Simulation summary

formula & symmetry & case & observed & method & remark & result \\
\hline
In4Al3GaS12 & R3 & - & - & PBE & - & effective mass of electrons 0.12 m_e \\
SnSi4C5 & P3m1 & -1% uniaxial strain along [1-100] & - & optB88-vdW & - & directional harmonic mean hole mass ⟨1/m$_h$*⟩⁻¹ 0.604 m_e \\
ordered Ba$_{0.5}$Sr$_{0.5}$MnO$_3$ & Fm$\bar{3}$m, No. 225 & - & - & MACE-MPA-0 (machine-learned potential) & not the ground state & bulk modulus B 103 GPa \\
ordered LiCl$_{0.8}$Br$_{0.2}$ & Immm, No. 71 & - & - & PBE & - & calculated band gap E$_g$ 5.69 eV \\
CaC2-type SrC$_2$ & - & - & - & PET-OMAD-S (machine-learned potential) & - & C$_{11}$ 91.43 GPa; C$_{12}$ 29.84 GPa; C$_{13}$ 11.16 GPa; C$_{33}$ 191.8 GPa; C$_{44}$ -5.95 GPa \\
ordered CdS$_{0.5}$Te$_{0.25}$Se$_{0.25}$ & Pmm2, No. 25 & ordered, space group Pm, 62% unlike pairs & - & r2SCAN & - & calculated band gap E$_g$ 0.87 eV \\
NiCoRuSi$_6$ & Imm2, No. 44 & - & - & PBEsol & - & formation enthalpy -0.48 eV atom⁻¹ \\
ordered Mg$_{0.5}$Cd$_{0.5}$S$_{0.5}$Te$_{0.5}$ & P3m1, No. 156 & (0001)-plane biaxial strain: +3% & - & HSE06 & - & calculated band gap E$_g$ 1.55 eV \\
AlBaBO$_3$F$_2$ & P$\bar{6}$2c, No. 190 & -0.75% strain applied along the [0001] axis & unstrained AlBaBO3F2 (P-62c): optical gap 7.52 eV (UV absorption edge) & GLLB-SC & - & calculated band gap E$_g$ 10.68 eV \\
beta-SbO$_2$ & C2/c, No. 15 & - & a = 12.057, b = 4.835, c = 5.384 Å (single crystal, single-crystal X-ray diffraction, on the paper's own axes); SbO2 (phase not stated): density 6.643 g/cm³ (powder, specific gravity, heated for 42 h) & PBEsol & - & lattice constant a 12.07 Å; b-axis lattice constant 4.870 Å; c-axis length 5.407 Å; density 6.647 g/cm^3; average distance from each atom to its closest neighbor 2.006 Å; β (conventional cell) 104.7 ° \\
Te$_{11}$Se & C2, No. 5 & (001)-plane biaxial strain: +1% & - & PBEsol & - & maximum distance from Te to its first-shell neighbors 2.935 Å; strain component in the direction normal to (001) -1.210 % \\
ordered Sc$_{0.75}$Al$_{0.25}$N & Cmmm, No. 65 & +2% strain applied along the [001] axis & - & LDA & - & mean atomic volume 10.4 Å³/atom \\
HfSiC$_2$ & P6$_3$mc, No. 186 & - & - & HSE06 & - & calculated band gap E$_g$ 1.69 eV \\
CuScF2Cl2 & P4mm & - & - & PBE+D3(BJ) & - & lattice constant a 3.536 Å; c-axis length 7.956 Å; density 3.630 g/cm^3; average distance from each atom to its closest neighbor 2.247 Å \\
Ti$_2$NbO$_6$ & P$\bar{3}$m1, No. 164 & - & - & r2SCAN+D3(BJ)-ATM & doubtful: the average over energy may be far from the value at the Fermi level itself, and can even change the other way & N(E) within ~0.2 eV of E$_F$ 0.568 states/eV per atom \\
NiCo$_2$Fe & P4/mmm, No. 123 & same cell size and shape as FePt$_2$Ni & - & PBE & doubtful & N(E) within ~0.2 eV of E$_F$ 1.202 states/eV per atom; ⟨v$_F$⟩ 2.632 10⁵ m/s \\
MnInO$_3$ & Pnma, No. 62 & - & - & r2SCAN & - & magnetic moment per atom 0.80 Bohr magnetons per atom \\
Ga$_2$HgS$_4$ & Aem2, No. 39 & - & Ga2HgS4 (I-4): volume 22.21 Å³/atom (diffraction) & r2SCAN & - & mean atomic volume 22.8 Å³/atom \\
ordered Hf$_{0.5}$Zr$_{0.5}$Sn$_{0.5}$Ge$_{0.5}$O$_4$ & Pm, No. 6 & -1.5% strain applied along the [001] axis & - & PBE & - & effective mass of electrons 0.39 m_e \\
Sr2CrN3 & P-1 & - & volume 15.60 Å³/atom (173 K, diffraction) & PBEsol & - & mean atomic volume 15.2 Å³/atom \\
ordered Ta$_{0.5}$Nb$_{0.5}$Al$_3$ & C2/m, No. 12 & external pressure of 8 GPa & - & LDA & - & calculated band gap E$_g$ 0.00 eV \\
ZrS$_2$ & - & two-dimensional structure & - & r2SCAN & - & electron affinity 5.23 eV \\
ordered Ta$_{0.5}$Nb$_{0.5}$C & C2/m, No. 12 & C2/m-ordered & - & PBEsol & - & formation enthalpy -0.66 eV atom⁻¹ \\
TaYO$_4$ & P$\bar{4}$m2, No. 115 & external pressure of 1.5 GPa & TaYO4 (P2/c) at ambient pressure: volume 12.21 Å³/atom (diffraction) & SevenNet-l3i5 (machine-learned potential) & - & mean atomic volume 11.5 Å³/atom \\
PbSn$_3$SeS$_3$ & Immm, No. 71 & - & - & PBEsol & - & mean atomic volume 24.8 Å³/atom \\
Mg3ScGaO6 & R3m & - & - & r2SCAN & - & effective mass of electrons 0.51 m_e \\
CrTa$_2$N$_3$ & P$\bar{6}$2m, No. 189 & external pressure of 12 GPa & - & PBEsol & - & mean atomic volume 10.3 Å³/atom \\
MoLi$_4$H$_4$ & I4/m, No. 87 & - & - & LDA & - & calculated band gap E$_g$ 0.00 eV \\
PbAuO$_2$ & P6$_3$/mmc, No. 194 & +0.8% strain applied along the [0001] axis & - & PBE & - & N(E) within ~0.2 eV of E$_F$ 0.372 states/eV per atom; strain energy per atom 0.466 meV/atom; uniaxial stress σ (positive in tension) 0.930 GPa \\
GeBiInSe$_4$ & I$\bar{4}$m2, No. 119 & - & - & optB88-vdW & doubtful & N(E) within ~0.2 eV of E$_F$ 0.155 states/eV per atom \\
GeSi5 & I-4m2 & -1% biaxial strain in the (110) plane & - & PBE & - & strain energy per atom 2.173 meV/atom; half-trace of the in-plane stress tensor (compression negative) -1.651 GPa \\
LiSrZrNbO6 & F-43m & - & - & PBEsol & - & formation enthalpy -2.93 eV atom⁻¹ \\